Computed values

When PdAu₃ in I4/mmm is calculated with DFT-r2SCAN, the formation energy from the elements is -0.1 eV atom⁻¹. In the lab, PdAu3 (alloy, Fm-3m) shows a formation enthalpy of -32 kJ/mol (298 K, direct reaction calorimetry). We ran DFT-r2SCAN on SrCu4SbP2 in P4/mmm and found that its phosphorus 3p occupation number per atom is 4.4 and its mean energy of the filled phosphorus 3p states measured from the Fermi level is -3.39 eV. When BaMgIn2Sn in Imm2 is calculated with DFT-r2SCAN, the optical absorption per unit volume of a small spherical particle in water between 400 and 700 nm is 13 μm²/μm³ and the optical absorption per unit volume of a small spherical particle in water between 700 and 1350 nm is 5.1 μm²/μm³. We ran r2SCAN+rVV10 on Y₆Rh₂AsTe₃ in C2/m and found that its real permittivity ε′ at 633 nm is 11 and its imaginary part of the dielectric constant at a wavelength of 633 nm is 9.3. We ran r2SCAN+rVV10 shifted to the HSE06 gap on C₁₁H₁₄N₂O₄S in P2₁ and found that its refractive index for 589 nm light polarised at an angle of 28° to the a-axis is 1.69, its n_b(589 nm) is 1.69 and its principal refractive index at 589 nm (axis inclined 19° to c) is 1.91. We ran DFT-r2SCAN on YCu4Ge2 in P42/mnm and found that its formation energy from the elements is -0.4 eV atom⁻¹. We ran r2SCAN+rVV10 shifted to the HSE06 gap on Ba2SeBr2 in R-3m and found that its ordinary refractive index at 589 nm is 1.98 and its n (E ∥ c, λ = 589 nm) is 1.93. When Sr₂PdRhO₆ in C2/m is calculated with DFT-HSE06, the theoretical direct band gap is 1.29 eV. When K2AgRhF6 in Fm-3m is calculated with DFT-r2SCAN, the electron band mass is 1.00 m_e. When Co2NiZn8 in Immm is calculated with DFT-r2SCAN, the formation energy from the elements is 0.0 eV atom⁻¹. We ran DFT-r2SCAN on Pd₆AuZn in C2/m and found that its V/N is 15 Å³ per atom. When C₁₈H₂₈FeN₁₄O₂Se₂ in P1̄ is calculated with DFT-HSE06, the theoretical E_g is 4.0 eV. When Rb₃SrNp₂O₉ in P3m1 is calculated with r2SCAN+U, the oxygen 2p occupation number per atom is 4.7 and the centre of gravity of the occupied O 2p states with respect to the top of the valence band is -1.74 eV. We ran r2SCAN+U on Mg₂UMoO₆ in R3 and found that its E_hull is 43 meV atom⁻¹ and its D_calc is 6.62 g/cm³. When Sc₂ZrIr₉ in P4/mmm is calculated with DFT-r2SCAN, the distance between nearest iridium atoms is 2.77 Å, the nearest-neighbour bond length d(Sc–Ir) is 2.77 Å and the nearest-neighbour bond length d(Zr–Ir) is 2.78 Å. We ran DFT-r2SCAN on BaAuZn₂Al in I4mm and found that its theoretical electronic band gap E_g with SOC included is 0.00 eV. We ran DFT-r2SCAN on CaZn₂Ga₂ in I4/mmm and found that its zinc 3d occupation number per atom is 9.9, its mean energy of the filled zinc 3d states measured from the Fermi level is -7.58 eV, its gallium 4s occupation number per atom is 1.4, its mean energy of the filled gallium 4s states measured from the Fermi level is -6.20 eV, its gallium 4p occupation number per atom is 2.8 and its mean energy of the filled gallium 4p states measured from the Fermi level is -3.10 eV. When SrMg₂Ga₄ in Immm is calculated with DFT-r2SCAN, the distance between nearest gallium atoms is 2.49 Å, the nearest-neighbour bond length d(Mg–Ga) is 2.72 Å and the nearest-neighbour bond length d(Sr–Ga) is 3.30 Å. We ran DFT-r2SCAN on Sc3AuN in Imma and found that its average Bader volume of Sc is 11.0 Å^3, its average Bader volume of Au is 36.7 Å^3 and its average Bader volume of N is 14.4 Å^3. When MgRhPdSb in F-43m is calculated with DFT-r2SCAN, the formation energy from the elements is -0.5 eV atom⁻¹. When Li2ScPuS4 in P2/m is calculated with DFT-r2SCAN, the Sc magnetic moment is 0.04 μ_B and the Pu magnetic moment is 4.65 μ_B. We ran DFT-r2SCAN on HgPdP2O7 in C2/c and found that its theoretical minimum direct band gap with spin-orbit coupling is 1.71 eV. When Y₂Rh₅InGe₂ in P4/mbm is calculated with DFT-r2SCAN, the interband imaginary permittivity ε″ at 3 eV is 10 and the interband imaginary permittivity ε″ at 5 eV is 8.9. When SrGa₂Se₂S₂ in Cccm is calculated with r2SCAN+rVV10 shifted to the HSE06 gap, the real part of the refractive index for E ∥ a at 589 nm is 2.55, the n_b(589 nm) is 2.29 and the n (E ∥ c, λ = 589 nm) is 2.42.